Computed values

SrAgCrSe$_3$ (P2$_1$/m), platinum-for-silver substitution, substituted fraction x = 1/4 / HSE / computed largest spacing between adjacent energy levels near the Fermi level: 0.455 eV / computed HOMO-LUMO gap: 0.455 eV / net magnetic moment of the simulation cell (spin only): 11 Bohr magnetons / largest on-site spin moment: 3.226 Bohr magnetons
Ta3NbRu6 (Amm2) / GGA-PBEsol / average volume per atom: 15.3 A^3/atom
SnSbAs$_2$ (R3m), lead-for-tin substitution, substituted fraction x = 1/7 / rVV10 / density of states within about 0.4 eV of the Fermi energy: 0.475 states/eV per atom
2H-GaP / DD-r2SCANH / computed largest spacing between adjacent energy levels near the Fermi level: 2.299 eV / computed HOMO-LUMO gap: 2.299 eV [lab value: GaP (P63mc): band gap 2.19 eV (nanostructure, film, 10 K, photoluminescence excitation)]